First-principles data

Compound & Space group & System & Theory & Remark & Result & measured \\
\hline
WMoSe4 & P-6m2 & neutral missing tungsten atom, 24-atom supercell, referenced to the pure elements & LDA & doubtful: it includes the strain energy of another functional's geometry & formation energy 5.0 eV & - \\
Rb2SbCl6 & Fm-3m & - & PBE+D3(BJ) & doubtful & DOS within ~0.4 eV of EF 0.251 states/eV per atom & - \\
Sr3CdF8 & Pm-3m & - & PET-MAD-S 1.6 (machine-learned potential) & - & mean atomic volume 15 A^3/atom & - \\
YSc2InN4(100) surface & I-4m2 & 9.4 Å thin film & PBE & - & mean NN distance 2.228 Å; slab thickness d between the centres of the outermost atoms 7.194 Å; shortest interatomic distance 2.153 Å & - \\
LaSi2TaO8 & I-4m2 & (100) surface, 6.9 Å film & PBE & - & electron affinity 4.1 eV & - \\
Pt3Ni5Si8 & Pm & - & PBEsol & - & DOS within ~0.4 eV of EF 0.307 states/eV per atom & - \\
WGeSi & Cmmm & - & PBE & - & lattice parameter along the a axis 4.654 Å; lattice constant b 8.076 Å; cell length c 4.649 Å; crystal density 10.81 g/cm^3; mean NN distance 2.651 Å; shortest interatomic distance 2.605 Å & - \\
ZrO2(100) surface & P42/nmc & 7.2 Å thin film & HSE06@PBE & - & calculated lowest direct band-gap energy E_dir 5.414 eV & ZrO2 (tetragonal, P42/nmc): smallest direct gap 5.87 eV (film, nanostructure, 5 nm layers in Al2O3 nanolaminate, Al2O3 absorption subtracted, optical transmission and reflection) \\
ZnO & - & - & r2SCAN & - & calculated band-gap energy 1.2 eV & band gap 3.37 eV (powder, 10 K, photoluminescence) \\
Zr2Fe(101) surface & I4/mcm & 4.2 Å thin film & LDA & doubtful: it includes the strain energy of another functional's geometry & E_surf 2.0 J/m2 & - \\
Ga3AsSb2(100) surface & I-4m2 & 4.2 Å thin film & rSCAN & - & electron affinity 4.1 eV & - \\
orthorhombic SrZrO3(001) surface & Pnma & 11.5 Å thin film & PBEsol & - & mean NN distance 2.116 Å; slab thickness d between the centres of the outermost atoms 10.46 Å; shortest interatomic distance 1.928 Å & - \\
CrIBr2 & - & two-dimensional crystal & HSE06 & - & largest on-site spin moment 2.967 μ_B & - \\
HfTi3O8 & P2/m & - & HSE06 & - & calculated widest gap in the density of states around EF 3.584 eV; calculated ε(lowest unoccupied) − ε(highest occupied) 3.584 eV & - \\
Cu & - & substitutional manganese dopant, 1 in every 27 substituted & PBEsol & - & substitutional energy 0.6 eV & - \\
W2MoGeSi5 & Cm & - & PBEsol & - & formation energy per atom -0.4 eV atom⁻¹ & - \\
MnNi3 & - & (111) film, about 8 Å thick, with Co for the outermost Ni & PBEsol & doubtful & DOS within ~0.2 eV of EF 1.186 states/eV per atom & - \\
W3Mo(010) surface & Cmmm & 4.5 Å thin film & MACE-MPA-0 (machine-learned potential) & - & E_surf 3.0 J/m2 & - \\
diamond cubic Si & Fd-3m & C substituting for Si, 1 in 54 & PBE & - & lattice parameter along the a axis 5.430 Å; avg. dopant–NN distance (4 neighbors) 2.042 Å; ΔV_atom/V_atom -2.180 % & - \\
Ba4Mg2P3Cl3 & C2/m & - & PBEsol & - & mean atomic volume 31 A^3/atom & - \\
Hf2TaSe6 & P-3m1 & - & PBE & - & DOS within ~0.4 eV of EF 0.263 states/eV per atom & - \\
Mg2Hg & Pnma & tin incorporated on the mercury sublattice, 1 in every 8 substituted & LDA & - & DOS within ~0.4 eV of EF 0.332 states/eV per atom & - \\
3C-SiC & F-43m & (110) surface, 6.2 Å film, hydrogen-capped & HSE06@PBE & - & electron affinity 2.3 eV & - \\
ZrTi2N3(001) surface & Immm & 4.6 Å thin film & PBE & - & DOS within ~0.2 eV of EF 0.541 states/eV per atom & - \\
3R-MoTe2 & - & two-dimensional crystal, 2L & HSE06@PBE & doubtful & electron affinity 3.5 eV & MoTe2 (P63/mmc): electron affinity 4.14 eV (film, 5.6 nm, UPS valence edge combined with the Tauc gap) \\
beta-Si3N4 & P63/m & B substituting for Si, 1 in 12 & PBE & - & lattice parameter along the a axis 7.605 Å; cell length c 2.898 Å; avg. dopant–NN distance (4 neighbors) 1.616 Å; ΔV_atom/V_atom -2.449 % & - \\
NiAs-type PtBi & - & - & PBEsol & - & lattice parameter along the a axis 4.366 Å; cell length c 5.485 Å; crystal density 14.82 g/cm^3; mean NN distance 2.806 Å; shortest interatomic distance 2.742 Å & a = 4.315, c = 5.49 Å (NiAs type, powder, 298 K, X-ray diffraction) \\
GeBi2Te4 & R3m & - & r2SCAN+rVV10 & - & harmonic mean of the directional hole effective masses 0.394 m₀ & - \\
delafossite LaCuO2(11-20) surface & R-3m & 3.8 Å thin film & r2SCAN & - & E_vac − E_VBM 4.2 eV & - \\
HfTiO4(100) surface & C2 & 9.7 Å thin film & r2SCAN+rVV10 & - & electron affinity 4.5 eV & - \\
HfMoCN & P3m1 & - & SevenNet-l3i5 (machine-learned potential) & without LO-TO splitting & highest Γ-point phonon frequency 684 cm^-1 & - \\
Sb2SSeTe & R3m & two-dimensional crystal, 3L & HSE03 & - & calculated band-gap energy 0.5 eV & - \\